Calculated properties

* half-Heusler TiNiSn: rVV10 unit-cell parameter a 5.977 angstrom [experiment: a = 5.941 Å (quoted from Jeitschko)]
* dolerophanite (Cu2O(SO4)): DFT-PBEsol unit-cell parameter a 9.338 angstrom, unit-cell edge length b 6.303 angstrom, lattice parameter c 7.728 angstrom, unit-cell angle β 122.92 degrees [experiment: a = 9.37, b = 6.319, c = 7.639 Å (on the paper's own axes)]
* monoclinic WO3 in P21/c: DFT (r2SCAN) unit-cell parameter a 7.341 angstrom, unit-cell edge length b 7.554 angstrom, lattice parameter c 10.603 angstrom, unit-cell angle β 133.12 degrees [experiment: a = 7.297, b = 7.528, c = 7.68 Å (monoclinic, powder, P21/n setting, XRD Rietveld refinement, on the paper's own axes)]
* Heusler Pd2ZrAl: revPBE+D3 unit-cell parameter a 6.347 angstrom [experiment: a = 6.406 Å (L2_1 Heusler, polycrystal, powder XRD)]
* MnP-type IrSi in Pnma: DFT (r2SCAN) unit-cell parameter a 5.539 angstrom, lattice parameter c 6.256 angstrom [experiment: a = 5.546 Å (powder, on the paper's own axes)]
* tetragonal europium iridium germanide (EuIrGe3) in No. 107: HSE06+D3 unit-cell parameter a 4.363 angstrom, lattice parameter c 9.919 angstrom [experiment: a = 4.43, c = 10.041 Å (tetragonal BaNiSn3-type, powder XRD)]
* SbSBr in Pnma: vdW-DF2 unit-cell parameter a 8.765 angstrom, unit-cell edge length b 4.137 angstrom, lattice parameter c 10.202 angstrom [experiment: a = 8.178, b = 3.934, c = 9.7 Å (diffraction, on the paper's own axes)]
* LiSrBO3 in P21/c: B3LYP unit-cell parameter a 6.690 angstrom, unit-cell edge length b 6.653 angstrom, lattice parameter c 7.894 angstrom, unit-cell angle β 124.08 degrees [experiment: a = 6.476, b = 6.684 Å (diffraction, on the paper's own axes)]
* alpha-GaF3: r2SCAN+rVV10 unit-cell parameter a 4.848 angstrom, lattice parameter c 13.120 angstrom [experiment: a = 5, c = 12.97 Å (VF3 type)]
* Heusler Pd2TiSn in No. 225: vdW-DF2 unit-cell parameter a 6.649 angstrom [experiment: a = 6.335 Å (cubic MnCu2Al-type full Heusler, 300 K, powder XRD)]
* tetragonal LaCuOSe in No. 129: B3LYP unit-cell parameter a 4.116 angstrom, lattice parameter c 9.102 angstrom [experiment: a = 4.066, c = 8.812 Å]
* malayaite (CaSnSiO5): rev-vdW-DF2 unit-cell parameter a 6.705 angstrom, unit-cell edge length b 8.960 angstrom, lattice parameter c 7.176 angstrom, unit-cell angle β 113.35 degrees [experiment: a = 6.668 Å (X-ray diffraction, on the paper's own axes)]
* C15 ZrCr2 in No. 227: rev-vdW-DF2 unit-cell parameter a 7.091 angstrom [experiment: a = 7.207 Å (C15 Cu2Mg type, high-temperature phase)]
* grossite CaAl4O7: rev-vdW-DF2 unit-cell parameter a 12.877 angstrom, unit-cell edge length b 8.920 angstrom, lattice parameter c 5.471 angstrom, unit-cell angle β 106.08 degrees [experiment: a = 12.894, b = 8.89, c = 5.449 Å (powder, X-ray diffraction, on the paper's own axes)]
* RbAg2SbS4 in P3221: DFT (LDA) unit-cell parameter a 6.504 angstrom, lattice parameter c 16.289 angstrom [experiment: a = 6.63, c = 16.7 Å (diffraction)]
* Zr2Ag in I4/mmm: r2SCAN+D3 unit-cell parameter a 3.236 angstrom, lattice parameter c 11.983 angstrom [experiment: a = 3.246, c = 12.004 Å (diffraction)]
* monoclinic Cu2GeS3 in No. 9: DFT-PBE unit-cell parameter a 6.494 angstrom, unit-cell edge length b 11.321 angstrom, lattice parameter c 6.537 angstrom, unit-cell angle β 109.12 degrees [experiment: a = 6.439, b = 11.316, c = 6.416 Å (powder XRD, on the paper's own axes)]
* Ba2BiInSe5 in Cmc21: rev-vdW-DF2 unit-cell parameter a 4.341 angstrom, unit-cell edge length b 19.143 angstrom, lattice parameter c 13.185 angstrom [experiment: a = 4.328, b = 19.117, c = 13.181 Å (293 K, diffraction, on the paper's own axes)]
* monoclinic BiCdO2Cl in No. 11: r2SCAN+D3 unit-cell parameter a 6.048 angstrom, unit-cell edge length b 4.135 angstrom, lattice parameter c 7.589 angstrom, unit-cell angle β 101.52 degrees [experiment: a = 7.588, b = 4.14, c = 6.059 Å (293 K, powder X-ray diffraction, on the paper's own axes)]
* orthorhombic CrOCl in No. 59: DFT-PBEsol unit-cell parameter a 3.128 angstrom, unit-cell edge length b 3.840 angstrom, lattice parameter c 8.176 angstrom [experiment: a = 3.179 Å (on the paper's own axes)]
* MgS in F-43m: vdW-DF2 unit-cell parameter a 5.739 angstrom [experiment: a = 5.62 Å (zincblende)]
* orthorhombic molybdenum bromide (MoBr3) in No. 59: DFT-PBE unit-cell parameter a 6.127 angstrom, unit-cell edge length b 12.981 angstrom, lattice parameter c 7.535 angstrom [experiment: a = 6.077, b = 11.442, c = 6.605 Å (X-ray diffraction, on the paper's own axes)]
* C14 TiCr2 in P63/mmc: LAK unit-cell parameter a 5.208 angstrom, lattice parameter c 8.047 angstrom [experiment: a = 4.942, c = 7.992 Å (powder XRD)]
* monoclinic magnesium gallium sulfide (MgGa2S4) in No. 15: DFT (r2SCAN) unit-cell parameter a 12.861 angstrom, unit-cell edge length b 22.630 angstrom, lattice parameter c 6.411 angstrom, unit-cell angle β 108.52 degrees
* corundum-type Mg4Ta2O9: r2SCAN0 unit-cell parameter a 5.126 angstrom, lattice parameter c 13.954 angstrom [experiment: a = 5.161, c = 14.043 Å]
* monoclinic Na6Si3OS8 in No. 14: revPBE+D3 unit-cell parameter a 6.659 angstrom, unit-cell edge length b 14.146 angstrom, lattice parameter c 17.065 angstrom, unit-cell angle β 113.01 degrees
* monoclinic lead bismuth selenide (Pb7Bi4Se13) in No. 12: B3LYP (remark: it relaxed far from the starting structure) unit-cell parameter a 14.617 angstrom, unit-cell edge length b 4.337 angstrom, lattice parameter c 24.792 angstrom, unit-cell angle β 97.08 degrees [experiment: a = 13.991, b = 4.262, c = 23.432 Å (300 K, on the paper's own axes)]
* cubic Cd4As2I3 in No. 205: DFT (r2SCAN) unit-cell parameter a 13.136 angstrom [experiment: a = 12.993 Å (single crystal, X-ray diffraction)]
* Mn3Al2Si3O12 in Ia-3d: DFT (LDA) unit-cell parameter a 11.477 angstrom [experiment: a = 11.604 Å (103 K, diffraction)]
* CsCl-type ScPt: hybrid DFT (HSE06) unit-cell parameter a 3.287 angstrom [experiment: a = 3.27 Å (CsCl type)]
* vacancy-ordered double perovskite Cs2TeI6: BLYP unit-cell parameter a 12.637 angstrom [experiment: a = 11.7 Å]
* perovskite KCuF3 in No. 140: r2SCAN0 unit-cell parameter a 5.804 angstrom, lattice parameter c 7.801 angstrom [experiment: a = 5.855, c = 7.846 Å (tetragonal perovskite, 295 K)]